First-principles data

| crystal | symmetry | system | method | remark | result | measured |
|---|---|---|---|---|---|---|
| In₄Sn₄Bi₃Sb | P4̄3m, #215 | - | r²SCAN+rVV10 | doubtful: it includes the strain energy of another functional's geometry | energy of formation 0.16 eV per atom | - |
| 2H-VTe₂ | P6₃/mmc, #194 | same cell size and shape as TaTe₂ | r²SCAN+D3(BJ) | - | density of states within about 0.2 eV of the Fermi level 0.229 states/eV per atom; spin polarisation near the Fermi level 79.81 %; largest spin moment on one atom 1.344 μB | - |
| Fe₄Co₃PtB₄ | Amm2, #38 | - | rSCAN | - | calculated band gap 0.00 eV | - |
| HfZr₄MoSi₄ | P4/m, #83 | - | PBEsol | - | volume 17.4 Å³ per atom | - |
| La₃RhIn₃Sn₂ | P6̄2m, #189 | - | PET-MAD-S 1.6 (machine-learned potential) | - | elastic constant C44 35.45 GPa; Poisson's ratio (Hill average) 0.286; longitudinal speed of sound in a polycrystal 3.455 km/s; transverse speed of sound in a polycrystal 1.892 km/s; elastic Debye temperature 209.4 K | - |
| C₂H₂N₆O₄ | P2₁/c, #14 | external pressure of 2 GPa | rVV10 | - | volume 9.9 Å³ per atom | C2H2N6O4 (P21/c) at ambient pressure: volume = 11.47 Å³/atom (293 K, diffraction) |
| Fe3Se2 | Cmcm | - | PBEsol | - | density of states within about 0.2 eV of the Fermi level 1.159 states/eV per atom; spin polarisation near the Fermi level -23.64 %; largest spin moment on one atom 1.672 μB | - |
| RuGa₂ | P4/mmm, #123 | - | PET-MAD-S 1.6 (machine-learned potential) | - | energy of formation -0.35 eV per atom | RuGa2 (Fddd): formation enthalpy = -0.4249 eV/atom (powder, high-temperature direct synthesis calorimetry) |